Calculations on ordered Al0.75In0.25N (space group P-43m, cubic) with optB88-vdW yield a Voigt–Reuss–Hill shear modulus of 96.23 GPa, a Hill Young's modulus EH of 242.2 GPa, a mixing energy relative to AlN and InN in the F-43m structure of 60.11 meV atom⁻¹, a VRH Poisson's ratio of 0.259, an empirically estimated Vickers hardness of 14.53 GPa and a polycrystalline P-wave velocity of 8.216 km/s. Calculations on a 2D form of antimony selenide with GGA-PBE yield an ionization potential (IP) of 5.22 eV. Calculations on YNb5VSn6 (space group Cmm2) with GGA-PBE yield a calculated bandgap energy of 0.00 eV. Calculations on the (010) surface of In3P2Sb (space group Imm2) (12.9 Å film) with PET-MAD-S 1.6 (machine-learned potential) yield a surface energy γ of 0.72 J m⁻². With GGA-PBE, we obtain for a lutetium atom occupying a silver lattice site (LuAg) in Heusler InAg2Li (substitution level 1/16) an a of 6.698 Å, a doped-site bond distance d_avg, averaged over the 8 nearest neighbours of 3.080 Å and a volume change per atom of 2.812 %. Calculations on a 2D form of tantalum tungsten selenide (TaWSe4) (space group Pmmn, orthorhombic) (1-layer-thick film) with PBE+D3(BJ) yield a work function Φ of 5.26 eV. With GGA-PBE, we obtain for the (100) surface plane of niobium tungsten silicide (NbWSi4) (space group C2/m, monoclinic) (4.0 Å slab) a work function Φ of 4.48 eV. With GGA-PBE, we obtain for a 2D form of niobium disulfide a work function Φ of 6.09 eV. Calculations on ordered BiSbSe1.5S0.5Te (space group Pm, monoclinic) with PBE+D3 yield an electron effective mass m* of 0.15 mₑ. Calculations on a 2D form of BiSbSe2I2 (space group Pmc2_1, orthorhombic) (1-layer-thick film) with PET-OMAD-S+D3(BJ) (machine-learned potential) yield an energy of cleavage of 0.91 J m⁻². Calculations on the (11-20) surface of Mg5S3Se2 (space group R3m) (8.2 Å film) with GGA-PBE yield an E_vac − E_CBM of 3.29 eV. Calculations on the (010) surface plane of cobalt nickel boride (CoNiB2) (space group Amm2, orthorhombic) (8.6 Å slab) with GGA-PBEsol yield a work function Φ of 5.05 eV. Calculations on the (0001) surface plane of β-germanium nitride (7.7 Å slab) with GGA-PBEsol yield an ionization potential (IP) of 5.98 eV. Calculations on intermetallic FeCu (space group P4/mmm, tetragonal) with MACE-MPA-0 (machine-learned potential) yield a Voigt–Reuss–Hill shear modulus of 53.85 GPa, a Hill Young's modulus EH of 144.2 GPa, a c11 of 265.9 GPa, a c12 of 59.81 GPa, a c13 of 119.8 GPa and a c33 of 208.4 GPa. Calculations on Al2InP2As (space group P3m1, trigonal) with HSEsol yield a calculated bandgap energy of 1.98 eV. With GGA-PBEsol, we obtain for the (001) surface of Ni3Zn2Sn2 (space group C2/m) (4.7 Å film) a mean distance to the closest neighbouring atom of 2.433 Å, a film thickness measured between the outermost atomic centers of 2.994 Å and a shortest nearest-neighbor distance of 2.391 Å. Calculations on a 2D form of Mo3SeS2Te3 with GGA-PBEsol (remark: doubtful) yield an electron effective mass m* of 0.66 mₑ. Calculations on the (010) surface plane of gold(III) oxide (space group Fdd2, orthorhombic) (12.8 Å slab) with GGA-PBE yield an E_vac − E_CBM of 6.11 eV. With PET-OMat-S+D3(BJ) (machine-learned potential), we obtain for a neutral In vacancy in InGa2P2As (space group Cm) (36-atom cell, from the pure elements) a defect formation energy of 3.64 eV. With HSE06@PBE, we obtain for rock salt rubidium fluoride a calculated bandgap energy of 7.56 eV. When it is measured, the band gap is 10.3 eV. With PBEsol0, we obtain for the (11-20) surface of SiGe (space group P3m1) (7.9 Å film, hydrogen-capped) a calculated bandgap energy of 2.47 eV. Experiment gives Si0.5Ge0.5 (alloy, amorphous) an optical gap of 1.45 eV (film, hydrogenated a-Si,Ge:H, about 50 at.% Ge, glow discharge, Tauc plot). Calculations on a 2D form of silicon phosphide with DFT-LDA yield an E_vac − E_CBM of 4.19 eV. With r²SCAN, we obtain for SnZr3Si4S2O14 (space group Pm, monoclinic) a mean atomic volume of 12.5 Å³ per atom. With optB88-vdW, we obtain for cubic tantalum carbide a density of states within about 0.2 eV of the Fermi energy of 0.321 states/eV per atom and an average Fermi velocity of 9.441 10⁵ m/s. Calculations on intermetallic Fe4CoNi3 (space group Cmmm, orthorhombic) with PET-OMat-S (machine-learned potential) yield a ΔEf of -0.03 eV per atom. With PET-MAD-S 1.6 (machine-learned potential), we obtain for strontium hafnium ruthenium silicide (SrHfRu4Si4) (space group C2/m, monoclinic) (remark: without LO-TO splitting) a highest optical phonon frequency at Γ of 417 cm^-1. Calculations on neutral phosphorus on the gallium site (PGa) (site 2 of 4) in Al2Ga4N3P3 (space group P3m1, trigonal) (36-atom supercell, elemental reference states) with PBE+D3 (remark: doubtful: it includes the strain energy of another functional's geometry) yield a defect formation energy of 0.61 eV. With PET-OMAD-S (machine-learned potential), we obtain for a neutral Ta vacancy (site 1 of 2) in Ta2Mo2AsP3 (space group Cm) (24-atom cell, from the pure elements) a defect formation energy of 2.31 eV. With rSCAN, we obtain for the (110) surface plane of thortveitite-type cadmium pyrovanadate (10.9 Å slab) (remark: doubtful: it includes the strain energy of another functional's geometry) a surface energy γ of 0.53 J m⁻². With MACE-MPA-0 (machine-learned potential), we obtain for a neutral ruthenium-site vacancy (VRu) (next to 3 Ir and 9 Ru) in intermetallic Ru5Ir (space group R32, rhombohedral) (24-atom simulation cell, Ir-rich chemical potentials) a defect formation energy of 2.67 eV. Calculations on the (010) surface plane of CsHClF (space group Ima2, orthorhombic) (10.3 Å slab) with HSE yield a calculated bandgap energy of 6.32 eV. With DFT-LDA, we obtain for the (110) surface plane of NaCl-type thallium iodide (15.1 Å slab) an ionization potential (IP) of 5.65 eV. As measured, TlI (Cmcm) has an ionisation energy of 5.6 eV (p-type).